hybrid DFT (HSE06) run on Ba4SnTe5 in I4 finished: net magnetization = 0.0 μB/atom
DFT (r2SCAN) run on TiFe5Si2 in P4/mmm finished: density = 7.28 g cm⁻³, ΔE vs. competing phases = 71 meV per atom, cohesive energy per atom = 4.97 eV per atom, total DOS at the Fermi energy = 0.44 per eV per atom
DFT (r2SCAN) run on Hf₃ZrO₈ in I4̄2m finished: heat of formation = -3.7 eV per atom
r2SCAN+U+rVV10 run on MgHg₂ in P3̄m1 finished: modulus of rigidity = 10 GPa, elastic modulus = 29 GPa
DFT (r2SCAN) run on cubic CsSnCl3 in Pm-3m finished: heat of formation = -1.6 eV per atom
r2SCAN+U run on Ni₁₅AlO₁₆ in P4/mmm finished: density = 6.60 g cm⁻³
DFT (r2SCAN) run on palmierite-type Sr₃(PO₄)₂ (011̄5) surface finished: E_surf = 0.8 J/m²
r2SCAN+U run on AgCu₅Ge₅BO₁₈ in P1 finished: modulus of rigidity = 27 GPa, elastic modulus = 71 GPa
r2SCAN+rVV10 run on Li₃NbS₄ in I4̄3m finished: incompressibility = 48 GPa
DFT (r2SCAN) run on PtHf₇V₈W₄O₄₈ in P1 finished: density = 4.79 g cm⁻³, ΔE vs. competing phases = 19 meV per atom, cohesive energy per atom = 6.53 eV per atom
DFT (r2SCAN) run on Nb₆PdAu in Pm3̄ finished: modulus of rigidity = 71 GPa, elastic modulus = 190 GPa
DFT (r2SCAN) run on V₂Mo₂O₁₁ in Pmn2₁ finished: theoretical energy gap = 1.6 eV
r2SCAN+U run on La2CoHfO6 in P21/c finished: cell volume per atom = 13 Å3/atom
r2SCAN+rVV10, against HSE06's band edges run on Ge₃Ir₂Te₃ in R3̄, Hᵢ defect finished: donor ionisation energy (E_C − E_D) = 0.73 eV, acceptor CTL w.r.t. VBM = 0.16 eV, deepest defect level measured from the nearest band edge = 0.16 eV, defect formation energy of interstitial hydrogen in the +1 charge state for E_F at the top of the valence band = 1.10 eV
DFT (PBEsol) run on LiLaPd₆B (311) surface in F4̄3m finished: E_surf = 1.6 J/m²
DFT (r2SCAN) run on BaLa₃Sb₃ in R3c finished: average energy of a set of vacancies = 1.25 eV
r2SCAN+rVV10 run on Y₆Zr₃N₈F₂ in R3̄m finished: cell volume per atom = 14 Å3/atom
DFT (r2SCAN) run on Sc23TaSe24S24 in P1 (remark: the magnetic order is undecided) finished: net magnetization = 0.0 μB/atom
DFT (r2SCAN) run on YHfN₂ in R3̄m finished: heat of formation = -2.0 eV per atom
PBE0 run on Cu₃VO₄ in I4̄2m finished: theoretical lowest direct bandgap = 2.72 eV, density = 5.36 g cm⁻³ [experiment: optical gap = 1.17 eV (roughly, at an unstated temperature, by diffuse reflectance, on a powder)]
DFT (r2SCAN) run on Zr3CTe in Cmcm finished: mean specific surface energy of the Wulff polyhedron = 1.31 J/m², area fraction of the dominant facet family in the Wulff shape = 32 %, Wulff shape flatness = 1.5, crystal elongation from the Wulff construction = 1.27, sphericity (Wulff construction) = 0.89, nanoparticle formation energy (size 5 nm) = -0.691 eV per atom
DFT (r2SCAN) run on HfSi₂N₄ in P3̄m1, neutral V(N) defect finished: change in total cell magnetization due to one vacancy = 0.00 Bohr magnetons
DFT (r2SCAN) run on TiV₂O₇ in C2 finished: net magnetization = 0.0 μB/atom
r2SCAN, against HSE06's band edges run on AlV₃O₉ in C2/c, Si(V) defect finished: classical carrier capture barrier ΔE_b = 0.56 eV, peak position of the acceptor luminescence band = 1.32 eV
DFT (r2SCAN) run on MgZn₂O₃ in P6₁ finished: heat of formation = -2.1 eV per atom
DFT (r2SCAN) run on Sc2Ti6WN9 in P1 finished: net magnetization = 0.0 μB/atom
DFT (r2SCAN) run on LuCoC₂ in Amm2 finished: modulus of rigidity = 108 GPa, elastic modulus = 273 GPa
r2SCAN+rVV10 run on Cs₂Cd₃S₄ in Ccce finished: modulus of rigidity = 14 GPa, elastic modulus = 35 GPa
r2SCAN+rVV10 run on SrSn₂Se₅ (001) surface in Cmcm finished: E_surf = 0.4 J/m²
DFT (r2SCAN) run on VSi₂ in Cmcm finished: net magnetization = 0.0 μB/atom
hybrid DFT (HSE06) run on CuTaF₆ in R3̄ finished: theoretical energy gap = 2.8 eV
r2SCAN+U run on Mn₁₇O₄(AsO₆)₂(AsO₄)₄ in P1̄ finished: cell volume per atom = 12 Å3/atom